DFT-HSE06 gives monoclinic potassium copper indium chloride KCuInCl<sub>6</sub> (C2) a calculated smallest direct band-gap energy E<sub>g</sub>,dir of 3.08 eV. DFT-HSE06 predicts that Fr3PaSe4 (Cmmm) has a calculated smallest direct band-gap energy E<sub>g</sub>,dir of 2.22 eV, a calculated electronic band gap E<sub>g</sub> with SOC included of 1.93 eV and a calculated min. direct gap (incl. SOC) of 1.97 eV. DFT-HSE06 gives K2Be(C2O4)2 (Pnma) a calculated smallest direct band-gap energy E<sub>g</sub>,dir of 5.29 eV and a calculated electronic band gap E<sub>g</sub> with SOC included of 5.29 eV. r2SCAN+rVV10 predicts that tetragonal Sr<sub>3</sub>In<sub>2</sub>O<sub>5</sub>Br<sub>2</sub> (I4/mmm) has a calculated smallest direct band-gap energy E<sub>g</sub>,dir of 3.40 eV. DFT-HSE06 gives triclinic calcium vanadium oxide CaVO<sub>3</sub> (P-1) a calculated smallest direct band-gap energy E<sub>g</sub>,dir of 1.61 eV. GW (G0W0 from r2SCAN) predicts that monoclinic lithium erbium tungsten oxide LiErW<sub>2</sub>O<sub>8</sub> (P2/c) (remark: 4f levels left out) has a calculated smallest direct band-gap energy E<sub>g</sub>,dir of 5.81 eV, a Z(VBM) of 0.76, a renormalisation factor Z at the conduction-band minimum of 0.80, a calculated electronic band gap E<sub>g</sub> with SOC included of 5.62 eV and a calculated min. direct gap (incl. SOC) of 5.77 eV. DFT-HSE06 predicts that monoclinic copper scandium telluride CuScTe<sub>2</sub> (P2/m) has a calculated smallest direct band-gap energy E<sub>g</sub>,dir of 0.94 eV, a calculated electronic band gap E<sub>g</sub> with SOC included of 0.17 eV and a calculated min. direct gap (incl. SOC) of 0.66 eV. DFT-HSE06 gives Gd6RuCl10 (#2) a calculated smallest direct band-gap energy E<sub>g</sub>,dir of 0.73 eV. r2SCAN+rVV10 predicts that BaErCuSe3 (Cmcm) (remark: 4f levels left out) has a calculated smallest direct band-gap energy E<sub>g</sub>,dir of 1.42 eV. DFT-HSE06 gives tetragonal Ce<sub>2</sub>PuO<sub>4</sub>Se (P4/mmm) a calculated smallest direct band-gap energy E<sub>g</sub>,dir of 1.41 eV. DFT-HSE06 gives CsPbI2Cl (P4/mmm) a calculated smallest direct band-gap energy E<sub>g</sub>,dir of 1.87 eV, a calculated electronic band gap E<sub>g</sub> with SOC included of 0.69 eV and a calculated min. direct gap (incl. SOC) of 0.69 eV. r2SCAN+rVV10 gives InGaTeSe (P3m1) a calculated smallest direct band-gap energy E<sub>g</sub>,dir of 0.38 eV and a calculated electronic band gap E<sub>g</sub> with SOC included of 0.23 eV. r2SCAN+U+rVV10 gives KCo2RhCl8 (#148) a calculated smallest direct band-gap energy E<sub>g</sub>,dir of 1.90 eV. DFT-HSE06 gives Ra3CoNb2O9 (P-3m1) a calculated smallest direct band-gap energy E<sub>g</sub>,dir of 3.78 eV and a calculated electronic band gap E<sub>g</sub> with SOC included of 3.64 eV. DFT-HSE06 gives triclinic Ti<sub>6</sub>CCl<sub>12</sub> (P1) a calculated smallest direct band-gap energy E<sub>g</sub>,dir of 2.01 eV. DFT-HSE06 predicts that monoclinic gallium aluminum nitride GaAl<sub>3</sub>N<sub>4</sub> (Cm) has a calculated smallest direct band-gap energy E<sub>g</sub>,dir of 4.89 eV and a calculated electronic band gap E<sub>g</sub> with SOC included of 4.89 eV. In the lab, Al0.75Ga0.25N (alloy, wurtzite, P63mc) shows a band gap of 5.25 eV (film, 300 K, deep-UV photoluminescence). In the lab, GaAl3N4 (alloy, P63mc) shows a band gap of 5.2 eV (film, doped, 295 K, photoluminescence).